First-principles data

With derived from HSE06, and from the study of doping limits (r2SCAN+rVV10, against HSE06's band edges), we obtain for ordered In0.25Al0.75As (P-43m) a width of the Fermi-level window between the doping limits of 2.51 eV.
Calculations on the barium lanthanum silver telluride BaLaAgTe3 (Pnma) with HSE06 with spin-orbit coupling where it matters, at 300 K yield a HSE06 density-of-states hole mass mdh of 0.53 m_e.
Calculations on the zinc beryllium oxide ZnBeO2 (I-42d) with the study of doping limits (r2SCAN, against HSE06's band edges) yield an n-type dopability limit below the conduction-band minimum (CBM) of 0.04 eV and a p-type Fermi-level pinning energy above the valence-band maximum of 0.48 eV.
Calculations on Ba2Al3Si (Pmm2) with r2SCAN meta-GGA yield an enthalpy of formation of -0.37 eV/atom.
Calculations on Ba3Lu2O6 (I4/mmm) with r2SCAN meta-GGA yield a shear modulus of 42 GPa and an elastic modulus (E) of 111 GPa.
Calculations on the barium europium erbium telluride BaEu7Er8Te16 (R-3m) with r2SCAN+rVV10 (remark: 4f moments left out; the magnetic order is undecided) yield a maximum atomic magnetic moment μ_max of 6.91 μ_B, a spontaneous magnetization of 0.08 T, an abs(P(EF)) of 0.00 % and an energy change from FM to the most stable non-FM ordering of -1 meV per magnetic atom.
With RPBE, we obtain for the terbium bismuth telluride Tb4Bi3Te (I4/mmm) a RPBE adsorption energy of OH of -1.07 eV.
With r2SCAN meta-GGA, we obtain for the (110) surface plane of intermetallic TmIr2 (Fd-3m) a surface energy γ of 2.33 J/m2.
With r2SCAN meta-GGA, we obtain for the (103) surface plane of intermetallic ZrNiIr (Imma) (non-spin-polarized) a WF of 4.16 eV.
With r2SCAN meta-GGA, we obtain for Hf4N3 (R-3m) a mass per unit volume of 13.55 g/cm3, a formation energy with respect to competing phases of 7 meV atom⁻¹, a cohesive energy (E_coh) of 7.38 eV/atom and a DOS at the Fermi level of 0.29 per eV per atom.
With r2SCAN meta-GGA, we obtain for the (110) surface plane of intermetallic Mn5Co3 (Cmmm) a surface energy γ of 2.48 J/m2.
Calculations on the silver selenide AgSe2 (Pa-3) with HSE06 hybrid DFT yield a theoretical band gap Eg of 0.00 eV.
Calculations on CsAg3Se2 (C2/m) with r2SCAN+rVV10 yield a cell volume per atom of 25.6 Å^3/atom. Measurements on it find a volume of 26.02 Å³/atom (diffraction).
With r2SCAN meta-GGA, we obtain for intermetallic Fe7Ir (Im-3m) a maximum atomic magnetic moment μ_max of 2.92 μ_B, a spontaneous magnetization of 2.38 T, an abs(P(EF)) of 66 % and an energy change from FM to the most stable non-FM ordering of 159 meV per magnetic atom.
With r2SCAN meta-GGA, we obtain for the hafnium titanium niobium carbide HfTi7Nb8C16 (P-1) an incompressibility of 285 GPa.
Calculations on Ba24NiHf5O36 (P-3) with HSE06 hybrid DFT yield a theoretical band gap Eg of 2.91 eV.
With G₀W₀@r2SCAN (with r2SCAN's spin-orbit coupling added), we obtain for AgMg2GaS4 (I-42m) a theoretical G0W0+SOC direct band gap of 3.83 eV and a theoretical G0W0+SOC direct–fundamental gap difference of 0.10 eV.
Calculations on the mercury cadmium telluride Hg2CdTe3 (Imm2) with r2SCAN+rVV10 yield a magnetic moment of 0.00 Bohr magnetons per atom.
With r2SCAN+rVV10, we obtain for the potassium barium iodide K4BaI6 (Cmcm) a shear modulus of 6 GPa and an elastic modulus (E) of 17 GPa.
Calculations on Mn3Fe3Ga2 (P-4m2) with r2SCAN meta-GGA yield an incompressibility of 115 GPa.
With DFT (PBEsol), we obtain for Cu2MgSiTe4 (I-42m) a shear modulus of 21 GPa and an elastic modulus (E) of 56 GPa.
Calculations on CsCl-type MgAu with r2SCAN meta-GGA yield a mass per unit volume of 10.50 g/cm3, a formation energy with respect to competing phases of -52 meV atom⁻¹, a cohesive energy (E_coh) of 3.18 eV/atom and a DOS at the Fermi level of 0.27 per eV per atom.
Calculations on a Pb substitutional on Bi (PbBi) in Bi4O4Se3 (Amm2) with a hydrogen-like model (on r2SCAN's band mass) (remark: a hydrogen-like estimate) yield a min(ET − EV, EC − ET) for the deepest defect level of 0.00 eV and an acceptor transition level of the dopant relative to the valence-band maximum of 0.00 eV.
With r2SCAN+U, we obtain for the copper magnesium vanadium oxide CuMg3V16O36 (P1) an enthalpy of formation of -2.42 eV/atom.